First-principles data

trigonal Cd5HgS6 [P3m1, #156] | DFT (LDA) | volume 24.5 Å³ per atom
PdCu2AuSn2 [I4mm] | PET-OMat-S (machine-learned potential) | volume 18.0 Å³ per atom
triclinic ordered AlP0.25As0.25Sb0.5 [P1, #1] | PET-OMat-S (machine-learned potential) | volume 25.9 Å³ per atom
h-boron nitride, uniaxially strained by +3% along [1-100] | GFN1-xTB (tight binding) | volume 9.4 Å³ per atom [experiment: unstrained BN (P63/mmc): volume = 9.04 Å³/atom (diffraction)]
trigonal Cd2ZnSeTe2 [P3m1, #156], (10-10)-plane biaxial strain: -0.8% | PET-OMAD-S (machine-learned potential) | volume 29.9 Å³ per atom
rhombohedral ordered Ge0.125Si0.875 [R3, #146] | DFT (LDA) | volume 17.9 Å³ per atom
zinc-blende lead telluride | revPBE+D3(BJ) | volume 47.3 Å³ per atom [experiment: PbTe (Fm-3m): volume = 33.36 Å³/atom (120 K, diffraction)]
tetragonal MnFe2Ni2 [P4/mmm, #123], uniaxially strained by -2.25% along [001] | MEAM (force field) | volume 11.6 Å³ per atom
InAlSb2 [Pmn21], +0.75% biaxial strain in the (100) plane | DFT-PBEsol | volume 32.1 Å³ per atom
monoclinic PtNi3Al4 [Pm, #6], uniaxially strained by +2% along [010] | SevenNet-0 (machine-learned potential) | volume 12.9 Å³ per atom
Ba4Ta2O9 [P63/m], +1.2% biaxial strain in the (0001) plane | PET-OMAD-S (machine-learned potential) | volume 17.8 Å³ per atom [experiment: unstrained Ba4Ta2O9 (P63/m): volume = 17.83 Å³/atom (diffraction)]
cubic ordered Sn0.5Ge0.5 [F-43m, #216], at 4 gigapascals | optB88-vdW | volume 27.7 Å³ per atom
10H-ZnS [P63mc], +1.5% biaxial strain in the (10-10) plane | DFT-PBE | volume 20.6 Å³ per atom [experiment: unstrained ZnS (10-layer polytype, P63mc): volume = 19.76 Å³/atom (diffraction)]
monoclinic ordered ZnTe0.5S0.25Se0.25 [C2, #5], C2 ordering | PET-OMat-S (machine-learned potential) | volume 25.6 Å³ per atom
Pb2ZrSnO6 [Cm] | DFT-r2SCAN | volume 14.2 Å³ per atom
rhombohedral ordered NiHf0.5Ti0.5O3 [R3, #146] | DFT-PBEsol | volume 10.4 Å³ per atom
tetragonal ZrCd3 [I4/mmm, #139] | PET-OMAD-S (machine-learned potential) | volume 20.4 Å³ per atom [experiment: ZrCd3 (P4/mmm): volume = 20.99 Å³/atom (diffraction)]
Heusler Ni2VSn [Fm-3m] | DFT-PBEsol | volume 13.2 Å³ per atom [experiment: volume = 13.74 Å³/atom (diffraction)]
hexagonal B4N3As [P-6m2, #187] | r²SCAN+D3(BJ) | volume 11.4 Å³ per atom
hexagonal Zn2InGaO5 [P63/mmc, #194], (0001)-plane biaxial strain: +3% | PET-OMat-S (machine-learned potential) | volume 12.7 Å³ per atom
SiGe [I-4m2], +2% uniaxial strain along [110] | DFT-r2SCAN | volume 21.7 Å³ per atom
trigonal BeZnSe2 [P3m1, #156] | DFT-PBEsol | volume 19.6 Å³ per atom
monoclinic ordered Mg0.375Zn0.625O [Cm, #8], (100)-plane biaxial strain: -2.25% | rigid-ion Morse (force field) | volume 11.6 Å³ per atom
tetragonal ordered CdS0.8Se0.2 [I-4m2, #119] | DFT (LDA) | volume 24.7 Å³ per atom